Computed values

Formula & Space group & experiment & Functional & Result \\
\hline
La10Sn3Sb3 & #189 & - & r2SCAN & theoretical band-gap energy (incl. SOC) 0.00 eV \\
YAu & #63 & - & r2SCAN & EFG tensor eigenvalue V_zz for Y 1.20 ×10²¹ V/m²; EFG asymmetry parameter η at the Y site 0.72 \\
Tl2ZnI4 & #4 & - & r²SCAN+rVV10 & hole eff. mass (6° from ab-plane normal) 0.76 m_e; m* of holes at 6° from the a-axis 1.8 m_e; b-axis hole effective mass 2.3 m_e \\
Rb2La2TiS6 & #12 & - & r²SCAN+rVV10 & electron density-of-states effective mass 3.6 m_e; 300 K effective density of conduction-band states N_C 1.7e+20 cm⁻³; gap to the next-higher conduction band 0.03 eV; hole effective mass 2.2 m_e; m_h* (DOS) 3.5 m_e; valence-band effective DOS at 300 K 1.7e+20 cm⁻³ \\
Y2PdN2 & #139 & - & r2SCAN & K/μ 1.78; P-wave velocity V_P 6.21 km s⁻¹; transverse speed of sound 3.52 km s⁻¹; v_m 3.91 km s⁻¹; θ_Debye 472 K; theoretical minimum κ_L 1.2 W m-1 K-1 \\
ordered ZrGe0.5Si0.5 & #11 & - & r2SCAN & average Bader charge of Zr 1.35 e; average Bader charge of Ge -1.30 e; average Bader charge of Si -1.39 e \\
SrCu2Ga & #194 & - & r2SCAN & VLT (10 nm film) 47 %; hyperbolic spectral bandwidth Δ(ħω) 0.20 eV; mean imaginary dielectric constant ε₂ due to interband transitions at wavelengths of 800 to 2500 nm 16 \\
Cs2Cu2ZrSe4 & #21 & - & r²SCAN+rVV10 & formation energy -1.17 eV/atom \\
Hf2MnCu & Fm-3m & - & r2SCAN & average Bader charge of Hf 1.23 e; average Bader charge of Mn -1.33 e; average Bader charge of Cu -1.12 e \\
GdFe6Ga6 & Immm & Gd0.076923Fe0.461538Ga0.461538 (alloy, Immm): saturation moment per atom = 0.34 μB (5 K, SQUID) & r2SCAN & magnetic moment 0.47 Bohr magnetons per atom \\
C10H16MnO9S & #4 & - & r²SCAN+rVV10 & elastic stiffness C44 1.4 GPa; elastic stiffness C55 12.0 GPa; elastic stiffness C66 8.3 GPa; elastic stiffness C15 0.6 GPa; elastic stiffness C25 0.7 GPa; elastic stiffness C35 -3.4 GPa \\
LiCa2LaTe4 & P2/m & - & r²SCAN+rVV10 & average Bader charge of Li 0.91 e; average Bader charge of Ca 1.47 e; average Bader charge of La 1.75 e; average Bader charge of Te -1.40 e \\